First-principles data

## TaNbC2 in C2/m, +0.8% uniaxial strain along [001]
r²SCAN results
lattice constant a: 10.47 Å
lattice constant b: 3.158 Å
lattice constant c: 5.529 Å
density: 11.00 g/cm³
mean distance to the nearest neighbour: 2.231 Å
shortest distance from Ta to its first shell of neighbours: 2.222 Å

## InGaSe2 in I222, +1.5% biaxial strain in the (001) plane
r²SCAN results
lattice constant a: 6.657 Å
lattice constant b: 8.060 Å
lattice constant c: 7.932 Å
density: 5.345 g/cm³
mean distance to the nearest neighbour: 2.687 Å
shortest distance from Ga to its first shell of neighbours: 2.444 Å

## NbZrSi2O8 in Amm2, orthorhombic, at 1.5 GPa
GGA-PBEsol results
lattice constant a: 3.626 Å
lattice constant b: 5.915 Å
lattice constant c: 11.92 Å
density: 4.785 g/cm³
mean distance to the nearest neighbour: 1.850 Å

## TiSiO4 in C2, monoclinic
GGA-PBEsol results
lattice constant a: 5.598 Å
lattice constant b: 9.696 Å
lattice constant c: 9.092 Å
density: 1.883 g/cm³
mean distance to the nearest neighbour: 1.666 Å
β of the conventional cell: 90.00 °

## SiCO4 in P2, monoclinic, -3.6% biaxial strain in the (010) plane
GGA-PBEsol results
lattice constant a: 4.773 Å
lattice constant b: 4.499 Å
lattice constant c: 7.649 Å
density: 3.158 g/cm³
mean distance to the nearest neighbour: 1.434 Å
shortest distance from C to its first shell of neighbours: 1.353 Å

## Ga2SbCl in R-3m, rhombohedral
GGA-PBEsol results
lattice constant a: 4.137 Å
lattice constant c: 19.30 Å
density: 5.166 g/cm³
mean distance to the nearest neighbour: 2.831 Å

## Sn2SSe in R-3m
GGA-PBEsol results
lattice constant a: 4.131 Å
lattice constant c: 20.19 Å
density: 5.817 g/cm³
mean distance to the nearest neighbour: 2.899 Å

## trigonal Te in P3121
PBE+D3(BJ) results
lattice constant a: 4.320 Å
lattice constant c: 5.966 Å
density: 6.594 g/cm³
mean distance to the nearest neighbour: 2.914 Å
shortest distance from Te to another atom: 2.914 Å
observed: a = 4.457, c = 5.927 Å (A8 (Se type), hexagonal, 298 K), density 6.24 g/cm³ (hexagonal-rhombohedral, metallic)

## ScCo3C in Pm-3m, cubic
GGA-PBE results
lattice constant a: 3.803 Å
density: 7.060 g/cm³
mean distance to the nearest neighbour: 2.059 Å

## WMoO6 in P4/mmm
GGA-PBEsol results
lattice constant a: 3.800 Å
lattice constant c: 7.598 Å
density: 5.689 g/cm³
mean distance to the nearest neighbour: 1.898 Å

## rocksalt SnTe
r²SCAN results
lattice constant a: 6.375 Å
density: 6.315 g/cm³
mean distance to the nearest neighbour: 3.187 Å
shortest distance from Sn to another atom: 3.187 Å
observed: a = 6.33 Å (rock-salt, 300 K), density 6.48 g/cm³

## ordered Cd0.5Zn0.5S in P3m1, trigonal, +0.75% uniaxial strain along [1-100]
GGA-PBE results
lattice constant a: 4.028 Å
lattice constant c: 6.620 Å
density: 4.343 g/cm³
mean distance to the nearest neighbour: 2.413 Å
shortest distance from S to its first shell of neighbours: 2.352 Å
longest distance from S to its first shell of neighbours: 2.559 Å

## NiPdSi2 in P21, monoclinic, at 8 GPa
GGA-PBEsol results
lattice constant a: 4.431 Å
lattice constant b: 4.802 Å
lattice constant c: 4.561 Å
density: 7.581 g/cm³
mean distance to the nearest neighbour: 2.375 Å
shortest distance from Ni to its first shell of neighbours: 2.368 Å

## ordered Ga0.5Al0.5P in R3m, rhombohedral
GGA-PBE results
lattice constant a: 3.894 Å
lattice constant c: 19.07 Å
density: 3.156 g/cm³
mean distance to the nearest neighbour: 2.383 Å

## WMo3S6Se2 in Cm, monoclinic, at 4 GPa
r2SCAN+D3(BJ) results
lattice constant a: 24.60 Å
lattice constant b: 3.168 Å
lattice constant c: 5.483 Å
density: 6.544 g/cm³
mean distance to the nearest neighbour: 2.407 Å
shortest distance from Se to its first shell of neighbours: 2.505 Å

## monoclinic CuF2 in P21/c, monoclinic
GGA-PBE results
remark: not the ground state
lattice constant a: 3.347 Å
lattice constant b: 4.614 Å
lattice constant c: 5.409 Å
density: 4.672 g/cm³
mean distance to the nearest neighbour: 1.950 Å
β of the conventional cell: 120.2 °
observed: a = 3.294, b = 4.568, c = 5.358 Å (4.2 K, neutron powder diffraction, on the paper's own axes), density 4.85 g/cm³

## ordered NiGe0.5Si0.5 in Pmn21, orthorhombic, +2.4% uniaxial strain along [001]
GGA-PBE results
lattice constant a: 3.340 Å
lattice constant b: 5.334 Å
lattice constant c: 5.879 Å
density: 6.917 g/cm³
mean distance to the nearest neighbour: 2.329 Å
shortest distance from Ge to its first shell of neighbours: 2.371 Å

## Sn2Si3Ge4C in P3m1, trigonal
GGA-PBE results
lattice constant a: 3.954 Å
lattice constant c: 16.58 Å
density: 4.617 g/cm³
mean distance to the nearest neighbour: 2.360 Å
shortest distance from Sn to its first shell of neighbours: 2.567 Å
longest distance from Sn to its first shell of neighbours: 2.668 Å

## FeNiB in Fmmm, orthorhombic
GGA-PBE results
lattice constant a: 4.213 Å
lattice constant b: 7.055 Å
lattice constant c: 7.234 Å
density: 7.745 g/cm³
mean distance to the nearest neighbour: 2.138 Å
shortest distance from Ni to its first shell of neighbours: 2.138 Å

## HfMo5CN5 in P3m1
GGA-PBE results
lattice constant a: 2.903 Å
lattice constant c: 17.18 Å
density: 9.805 g/cm³
mean distance to the nearest neighbour: 2.191 Å
shortest distance from Mo to its first shell of neighbours: 2.176 Å
longest distance from Mo to its first shell of neighbours: 2.223 Å

## Ag2In in P63/mmc, hexagonal
GGA-PBEsol results
lattice constant a: 4.721 Å
lattice constant c: 5.733 Å
density: 9.922 g/cm³
mean distance to the nearest neighbour: 2.772 Å

## YAl7N8 in P4/mmm, at 4.5 GPa
GGA-PBEsol results
lattice constant a: 2.994 Å
lattice constant c: 16.34 Å
density: 4.417 g/cm³
mean distance to the nearest neighbour: 1.973 Å
shortest distance from Al to its first shell of neighbours: 1.946 Å
longest distance from Al to its first shell of neighbours: 2.300 Å

## Ti2WMoTe8 in P-6m2, hexagonal, +0.8% uniaxial strain along [1-100]
rev-vdW-DF2 results
lattice constant a: 3.657 Å
lattice constant c: 27.54 Å
density: 7.306 g/cm³
mean distance to the nearest neighbour: 2.763 Å
shortest distance from Ti to its first shell of neighbours: 2.769 Å
longest distance from Ti to its first shell of neighbours: 2.770 Å

## In2Hf2O7 in Fd-3m, cubic, at 6 GPa
r²SCAN results
lattice constant a: 10.20 Å
density: 8.748 g/cm³
mean distance to the nearest neighbour: 2.083 Å
mean distance from the Hf site to its 6 nearest neighbours: 2.037 Å

## FeNiB2 in P21/m, monoclinic, +1.5% uniaxial strain along [100]
GGA-PBEsol results
lattice constant a: 3.980 Å
lattice constant b: 3.008 Å
lattice constant c: 5.157 Å
density: 7.328 g/cm³
mean distance to the nearest neighbour: 1.944 Å
shortest distance from Fe to its first shell of neighbours: 2.069 Å

## Hf3Zr3Al2N2 in Amm2
GGA-PBEsol results
lattice constant a: 8.879 Å
lattice constant b: 3.311 Å
lattice constant c: 11.37 Å
density: 8.856 g/cm³
mean distance to the nearest neighbour: 2.357 Å
shortest distance from N to its first shell of neighbours: 2.203 Å

## In2Ga2P2SbAs in Pmm2, orthorhombic
GGA-PBE results
lattice constant a: 4.181 Å
lattice constant b: 4.229 Å
lattice constant c: 12.01 Å
density: 4.910 g/cm³
mean distance to the nearest neighbour: 2.522 Å

## Li4CaCdGe2 in R-3m, -2% biaxial strain in the (0001) plane
GGA-PBE results
lattice constant a: 4.539 Å
lattice constant c: 23.82 Å
density: 3.815 g/cm³
mean distance to the nearest neighbour: 2.707 Å
shortest distance from Li to its first shell of neighbours: 2.606 Å
longest distance from Li to its first shell of neighbours: 3.274 Å

## AsSbSTe2 in R3m, rhombohedral, at 2 GPa
PBE+D3(BJ) results
lattice constant a: 3.977 Å
lattice constant c: 27.80 Å
density: 6.331 g/cm³
mean distance to the nearest neighbour: 2.806 Å
shortest distance from Sb to its first shell of neighbours: 2.820 Å
longest distance from Sb to its first shell of neighbours: 2.939 Å

## MnFe2Ni3 in Pmmm
GGA-PBEsol results
lattice constant a: 2.456 Å
lattice constant b: 3.542 Å
lattice constant c: 7.391 Å
density: 8.849 g/cm³
mean distance to the nearest neighbour: 2.451 Å
shortest distance from Ni to its first shell of neighbours: 2.456 Å

## Fe3Co2Ni2 in Cm, monoclinic, +4.5% biaxial strain in the (010) plane
GGA-PBEsol results
lattice constant a: 8.771 Å
lattice constant b: 3.818 Å
lattice constant c: 4.815 Å
density: 8.341 g/cm³
mean distance to the nearest neighbour: 2.375 Å
shortest distance from Ni to its first shell of neighbours: 2.374 Å

## ZrTi4V2N7 in R3m, rhombohedral, +1% biaxial strain in the (0001) plane
GGA-PBE results
lattice constant a: 3.044 Å
lattice constant c: 51.32 Å
density: 5.839 g/cm³
mean distance to the nearest neighbour: 2.124 Å
shortest distance from Ti to its first shell of neighbours: 2.119 Å
longest distance from Ti to its first shell of neighbours: 2.149 Å